* Al2GaIn3Sb6 (P-4m2): GGA-PBEsol cell volume per atom 31.7 Å^3/atom
* ordered Hf1.5Zr0.5N (Amm2), +2.4% uniaxial strain parallel to [001]: PET-MAD-S 1.6 (machine-learned potential) cell volume per atom 15.7 Å^3/atom
* ordered Ge0.25Si0.75O2 (C2/m), -1% uniaxial strain parallel to [001]: LDA cell volume per atom 8.0 Å^3/atom
* HfF2Br2 (Cmmm): PET-OMAD-S+D3(BJ) (machine-learned potential) cell volume per atom 27.0 Å^3/atom
* wurtzite Si0.5Ge0.5: PET-OMAD-S (machine-learned potential) cell volume per atom 21.2 Å^3/atom
* ordered Sn0.125Ge0.875 (Pmm2), ε_biax = -0.8% in the (001) plane: GGA-PBE cell volume per atom 25.1 Å^3/atom
* alpha-Zn3P2 (P42/nmc), +0.8% uniaxial strain along [100]: SevenNet-l3i5 (machine-learned potential) cell volume per atom 19.0 Å^3/atom [experimental value: unstrained Zn3P2 (P42/nmc): volume 18.59 Å³/atom (diffraction)]
* CuSn3 (P6_3/mmc): GGA-PBEsol cell volume per atom 23.6 Å^3/atom
* BiNbO6Pb2 (P4/mmm): MACE-MPA-0 (machine-learned potential) cell volume per atom 15.7 Å^3/atom
* ordered InSe0.75S0.25 (R3m), at 2 GPa: CHGNet 0.3.0+D3(BJ) (machine-learned potential) cell volume per atom 26.5 Å^3/atom
* Hf2TaS3Se3 (P3m1), -2.4% biaxial strain in the (0001) plane: PBE+D3(BJ) cell volume per atom 20.9 Å^3/atom
* GaSb: rSCAN cell volume per atom 28.9 Å^3/atom
* Ba2N2Zn (I4/mmm): MACE-MPA-0 (machine-learned potential) cell volume per atom 22.9 Å^3/atom [experimental value: volume 22.51 Å³/atom (diffraction)]
* Co6Fe6NiPt (P4mm), ε_biax = +1% in the (100) plane: EAM (force field) cell volume per atom 11.5 Å^3/atom
* OZn: Tersoff (force field) cell volume per atom 11.8 Å^3/atom [experimental value: volume 11.90 Å³/atom (298 K, diffraction)]
* Ge4Ni3Pd (Pm): GGA-PBE cell volume per atom 14.5 Å^3/atom